DFT results

compound; space group; system; method; remark; result; experiment
Pd2GeSi; Pmn21; (100) surface, 6.9 Å film; DFT (PBEsol); -; "average nearest-neighbor distance 2.409 Å; slab thickness between the outermost nuclei 5.204 Å; minimum interatomic distance 2.348 Å"; -
Bi2Te2Se; R-3m; sheet, 2 layers; SevenNet-l3i5+D3(BJ) (machine-learned potential); -; cleavage energy 0.41 J m-2; -
CoNiCu; Imm2, no. 44; -; EAM (force field); -; minimum optical phonon frequency ω_min at the Γ point (imaginary modes negative) 161.5 cm^-1; -
cassiterite (stannic oxide); -; (100)-oriented surface, film thickness 4.8 Å; HSE06@PBE; -; ionization energy 9.34 eV; SnO2 (P42/mnm): ionisation energy 8.6 eV
MgHgTe2; R3m; -; PET-OMAD-S (machine-learned potential); -; cell volume per atom 33.9 Å³/atom; -
FeNiB2; Amm2, no. 38; (010)-oriented surface, film thickness 5.7 Å; DFT (PBEsol); -; "average nearest-neighbor distance 1.905 Å; slab thickness between the outermost nuclei 4.168 Å; minimum interatomic distance 1.751 Å"; -
InGa5N6; P31m, no. 157; (10-10)-oriented surface, film thickness 4.9 Å; DFT (PBEsol); -; EA 4.62 eV; -
tetradymite-type Sb2SeTe2; -; 2D slab, 1L; PBE+D3(BJ); -; cleavage energy 0.46 J m-2; -
macedonite (PTO); -; -; DFT (PBEsol); -; lattice parameter a 3.876 Å; a = 3.902, c = 4.147 Å (tetragonal)
Nb4VS8; P6_3/mmc, no. 194; Vac_S⁰ (4-fold site), supercell size: 26 atoms; DFT (PBEsol); -; "average nearest-neighbor outward relaxation at the defect site 0.004 Å; displacement d_max of the most displaced host atom 0.054 Å"; -
Na2TaNbS6; R3, no. 146; -; DFT (PBE); -; "directional harmonic mean hole mass ⟨1/mh*⟩⁻¹ 0.929 m_0; Γ-point frequency of the computational cell's topmost phonon branch 452.4 cm^-1"; -
B1 indium(III) nitride; -; (001)-oriented surface, film thickness 14.0 Å; DFT (PBEsol); -; electronic density of states near the Fermi level (within about 0.2 eV) 0.059 states/eV per atom; -
Pb4CdSTe4; R3m, no. 160; (11-20)-oriented surface, film thickness 4.4 Å; DFT (LDA); -; computed electronic band gap 1.05 eV; -
beta-NaS; P63/mmc; P substituting for S, under +1% of biaxial strain in the (0001) plane, 1 in 16; DFT (PBEsol); -; "lattice parameter a 4.500 Å; cell length c 10.02 Å; mean nearest-neighbor distance dNN of the dopant site 2.147 Å; volumetric strain based on volume per atom 0.233 %"; -
niobium diselenide; P6_3/mmc, no. 194; 2D slab, number of layers: 2; DFT (LDA); -; electronic density of states near the Fermi level (within about 0.2 eV) 0.864 states/eV per atom; -
NiPdAl4O8; F-43m, no. 216; -; DFT (PBEsol); -; net magnetization 0.01 μB/atom; -
RuAl2Co; Fm-3m, no. 225; (110)-oriented surface, film thickness 6.2 Å; DFT (PBEsol); -; workfunction 4.84 eV; -
CdZnGe2O6; R3, no. 146; -; MACE-MPA-0 (machine-learned potential); -; cell volume per atom 11.7 Å³/atom; -
HfZrN2; I4_1/amd, no. 141; (001)-oriented surface, film thickness 6.8 Å; vdW-DF-cx; doubtful: it includes the strain energy of another functional's geometry; surface energy 1.92 J m-2; -
LiCdPtSn; F-43m, no. 216; (110)-oriented surface, film thickness 4.6 Å; WC; -; computed electronic band gap 0.00 eV; -
ZrNi4As2; P4_2/mnm, no. 136; -; DFT (PBEsol); -; electronic density of states near the Fermi level (within about 0.4 eV) 0.719 states/eV per atom; -
MoSSe; Cm, no. 8; 2D slab, 1L; DFT (LDA); -; computed electronic band gap 1.56 eV; MoSSe (P3m1): band gap 1.96 eV (film, 1 layer, 13 K, scanning tunnelling spectroscopy)
TaW6; C2/m, no. 12; (001)-oriented surface, film thickness 21.1 Å; DFT (LDA); -; workfunction 4.36 eV; -
zinc-blende mercuric telluride; -; -; DFT (PBE); -; "lattice parameter a 6.656 Å; calculated density 7.392 g cm⁻³; average nearest-neighbor distance 2.882 Å; minimum interatomic distance 2.882 Å"; a = 6.463 Å (zincblende, 300 K), density 8.17 g/cm³